## Zn5SeS4 (I-4m2)
r2SCAN results
magnetic moment: 0.0 μB per atom

## Zn5Te4S (I-4), temperature: 300
derived from AMSET without the carriers' screening of phonons (r²SCAN's bands fitted to HSE06's, with spin-orbit coupling), and from the phonons' Boltzmann equation (r²SCAN+rVV10) results
peak figure of merit with electrons at 600 K for the lattice scaled from 300 K: 0.067

## Bi2GaBa (I4/mmm)
r2SCAN results
magnetic moment: 0.0 μB per atom

## SnS2O8 (C2/c)
r²SCAN+rVV10 results
binding energy of chains: 134 meV/Å

## CuTi2Si2 (C2/m), (001) facet
r2SCAN results
work function: 4.8 eV

## defect chalcopyrite HgGa2Te4 (I-4), bands: hse06, direction: fastest, kelvin: 300, field: 20, length: 50, height: 0.17
ensemble Monte Carlo (on r²SCAN's valleys corrected by HSE06, with an input set by hand) results
remark: with an input chosen by hand
electron mobility along the field by Monte Carlo: 650 cm²/(V s)

## Zn4BeS5 (I-4m2)
HSE06 results
volume: 19 Å³ per atom

## OsW2B2 (Pnnm), (010) facet
r2SCAN results
surface energy: 2.8 J/m²

## NbSc2N3 (P-3m1)
r2SCAN results
magnetic moment: 0.0 μB per atom

## InCuSeS (I2_12_12_1)
DD-RSH-CAM with spin-orbit coupling results
calculated band gap: 1.3 eV
measured: InCuSeS (alloy, I-42d): band gap = 1.2 eV

## Sn2Pb2Rb (I4/mmm)
Meep, on r²SCAN+rVV10 results
wire-grid extinction ratio at 248 nm: 18.3 dB
wire-grid transmittance at 248 nm: 47 %

## Sc3AgS (Pnma)
r2SCAN results
density: 4.44 g/cm³
energy above competing phases: 27 meV/atom
cohesive energy: 4.52 eV/atom
states at Fermi level: 0.58 per eV per atom